compound & space group & case & lab value & theory & calculated E$_g$ [eV] \\
\hline
ScGaN$_2$ (11$\bar{2}$0) surface & P3m1 & thickness t = 5.1 Å & - & DFT (PBEsol) & 1.5 \\
Pb$_2$SSe & R$\bar{3}$m & - & PbS0.5Se0.5 (alloy, Fm-3m): band gap 0.33 eV (300 K) & revPBE & 0.4 \\
SnGeHfSiO$_8$ & Imm2 & - & - & DFT (PBE) & 2.0 \\
V$_2$CrTa$_3$C$_6$ & P$\bar{6}$ & - & - & LDA (VWN) & 0.0 \\
Sn2S3Se & - & sheet & - & DFT-LDA & 0.8 \\
aluminium & C2/m & - & Al (Fm-3m): band gap 0 eV (a metal, no gap) & vdW-DF-C09 & 0.0 \\
I-copper tungsten sulfide & I$\bar{4}$2m & - & band gap 2.1 eV (powder, diffuse reflectance) & SCAN & 1.5 \\
In$_2$AlSbAs$_2$ (11$\bar{2}$0) surface & P3m1 & thickness t = 6.6 Å & - & hybrid DFT (HSE06) & 1.0 \\
wurtzite aluminium antimonide (11$\bar{2}$0) surface & - & thickness t = 10.9 Å & bulk AlSb (zincblende, F-43m): band gap 1.6 eV (0 K) & PBE0@PBE & 2.2 \\
In2BAlSb4 & P1 & - & - & DFT (PBEsol) & 0.0 \\
GeAsSe & Pnna & 2D slab, 3-layer-thick film & - & PBEsol+D3(BJ) & 1.7 \\
zinc-blende tin monocarbide & - & - & - & GW (G0W0@PBE) & 1.4 \\
sphalerite (zinc monosulfide) & - & - & band gap 3.54 eV (β, 300 K) & PBE+D3 & 2.4 \\
HfSSe & P2/m & 2D slab, 3-layer-thick film & - & DFT (PBE) & 0.4 \\
Cs$_5$KZnSe$_4$ & Cc & - & - & DFT (PBE) & 1.5 \\
ZrSnGeSiO$_8$ & I$\bar{4}$ & - & - & DFT (PBEsol) & 2.7 \\